DFT results

compound	space group	system	functional	volume [Å³ per atom]	lab value
Se4 Ti1 Zr1	P2/m, No. 10	(100) plane strained biaxially by -1%	PBE+D3(BJ)	22.0	unstrained Se4 Ti1 Zr1 (P2/m): volume 23.13 Å³/atom (diffraction)
In2 S1 Se1	R3m, No. 160	-	PBE+D3(BJ)	27.5	-
Cd2HgSe3	P3m1	-	GGA-PBEsol	28.5	-
hexagonal diamond silicon	-	(0001) plane strained biaxially by +1.2%	SCC-DFTB (tight binding)	20.8	unstrained Si (Fd-3m): volume 20.02 Å³/atom (diffraction)
simple cubic bismuth	Pm-3m, No. 221	-	AM05	33.6	Bi (R-3m): volume 34.99 Å³/atom (4 K, diffraction)
Co1 Fe1 Si4	R-3m, No. 166	under uniaxial strain of -1.2% in the [1-100] direction	GGA-PBEsol	12.7	-
Mo4SSe6Te	Pm	+1.5% uniaxial strain along [010]	LDA	20.0	-
Cs2Pb2Cl3Br3	Pmmm	+0.8% uniaxial strain along [010]	GGA-PBEsol	38.1	-
Si5 Ti1 W3	Cm, No. 8	-	optB88-vdW	14.6	-
Ge5Si9	R3m	-0.5% biaxial strain in the (10-10) plane	GGA-PBEsol	20.8	-
Al1 B3 N4	Imm2, No. 44	-	LDA	10.0	-
Cu1 O4 Y2	I4/mmm, No. 139	-	GGA-PBEsol	12.1	-
Mo1 Re1 Te4	P-6m2, No. 187	at a pressure of 6 GPa	rVV10	23.8	-
Mg4TlSb	R-3m	-	GGA-PBEsol	25.8	-
Hf1 Nb1 O4	I41/amd, No. 141	-	SevenNet-0 (machine-learned potential)	10.8	-
Al1 Ga1 P2	P3m1, No. 156	-	PET-OMat-S (machine-learned potential)	20.9	-